formula, space group, case, theory, remark, highest zone-center phonon [cm-1], observed
rhombohedral Na2BaSnCl6, "R3, no. 146", -, B3LYP+SOC, without LO-TO splitting, 207, -
cubic FeSi, "Pm-3m, no. 221", -, CHGNet 0.3.0 (machine-learned potential), without LO-TO splitting, 90, "FeSi (cubic B20, P213): highest zone-centre phonon = 436 cm⁻¹ (Raman scattering)"
delafossite LaCuO2, -, +2% uniaxial strain along [11-20], MACE-MPA-0 (machine-learned potential), without LO-TO splitting, 620, "unstrained LaCuO2 (3-layer polytype, R-3m): highest zone-centre phonon = 652 cm⁻¹ (powder, Raman)"
CoCu2Sn2, P-6m2, -, HSE06, without LO-TO splitting, 254, -
tetragonal Sc2AgSi2, "P4/mbm, no. 127", -, PET-OMAD-S (machine-learned potential), without LO-TO splitting, 429, -
orthorhombic KCuO, "Cmcm, no. 63", -, HSE03, without LO-TO splitting, 620, -
hexagonal Lu, "P6_3/mmc, no. 194", +3% biaxial strain in the (11-20) plane, PBEsol, without LO-TO splitting, 112, -
tetragonal ZrIn3, "I4/mmm, no. 139", -, HSEsol, without LO-TO splitting, 193, -
hexagonal Sc3In, "P6_3/mmc, no. 194", -, HSE06, without LO-TO splitting, 248, -
1T-NbSe2, -, at 4 GPa, LDA, without LO-TO splitting, 323, -
MgAgAs-type LuNiSb, -, -, PBEsol, without LO-TO splitting, 196, -
orthorhombic HfTi2O, "Cmmm, no. 65", -, MACE-MPA-0 (machine-learned potential), without LO-TO splitting, 393, -
cubic Li6OTe2, "Fm-3m, no. 225", -, PBEsol, without LO-TO splitting, 576, -
RhCuAs, F-43m, -, vdW-DF3-opt1, without LO-TO splitting, 237, -
hexagonal MoNi2, "P6/mmm, no. 191", -, PET-OMAD-S (machine-learned potential), without LO-TO splitting, 315, -
cubic Cu5Ag, "F-43m, no. 216", -, HSE06, without LO-TO splitting, 334, -
rhombohedral Ru2O3, "R-3c, no. 167", -, PBEsol, without LO-TO splitting, 608, -
rhombohedral Nb2Fe3Co, "R-3m, no. 166", -, HSE03, doubtful; without LO-TO splitting, 368, -
hexagonal Sc2S, "P6_3mc, no. 186", -, MACE-MPA-0 (machine-learned potential), without LO-TO splitting, 313, -
Pb3Mg3Se5Te, P3m1, -, MACE-MPA-0 (machine-learned potential), without LO-TO splitting, 267, -
gamma-KNO3, -, -, PBEsol, without LO-TO splitting, 1381, -
cubic NiSn, "P2_13, no. 198", -, r2SCAN, without LO-TO splitting, 192, -
monoclinic Cs2TiF4Cl2, "C2/m, no. 12", at 3 GPa, PET-OMat-S (machine-learned potential), without LO-TO splitting, 569, -
Li2Mg2SbAs, P4mm, -, PBEsol, without LO-TO splitting, 348, -
TaMoRu3Ir3, P-6m2, -, PET-OMAD-S (machine-learned potential), without LO-TO splitting, 246, -
tetragonal AgZn2InSe4, "I-42m, no. 121", -, PBEsol, without LO-TO splitting, 219, -
tetragonal Au4Zn3, "I4/mmm, no. 139", -, PET-OMat-S (machine-learned potential), without LO-TO splitting, 155, -
monoclinic Ba2MgCdZn2Se6, "C2/m, no. 12", -1.6% biaxial strain in the (010) plane, PBEsol, without LO-TO splitting, 261, -
hexagonal Sr4Ta2O9, "P6_3/m, no. 176", -, r2SCAN, without LO-TO splitting, 815, -
Ga2SeS, P3m1, +1.5% uniaxial strain along [1-100], HSE06+D3(BJ), without LO-TO splitting, 350, "unstrained GaSe0.5S0.5 (alloy, layered hexagonal, P63/mmc): highest zone-centre phonon = 340 cm⁻¹ (Raman spectroscopy)"
wurtzite CdTe, P63mc, -, PBEsol, without LO-TO splitting, 145, CdTe (F-43m): highest zone-centre phonon = 141 cm⁻¹ (Raman scattering)
trigonal Ge2SSe2Te, "P3m1, no. 156", -, rVV10, without LO-TO splitting, 314, -